Simulation summary

Task: estimate the r2SCAN+U+rVV10 result for monoclinic AgCuO2 (C2/m).
Answer: bulk modulus 85 GPa
Experimentally, it has a bulk modulus of 118.2 GPa (high-pressure X-ray powder diffraction to 36 GPa).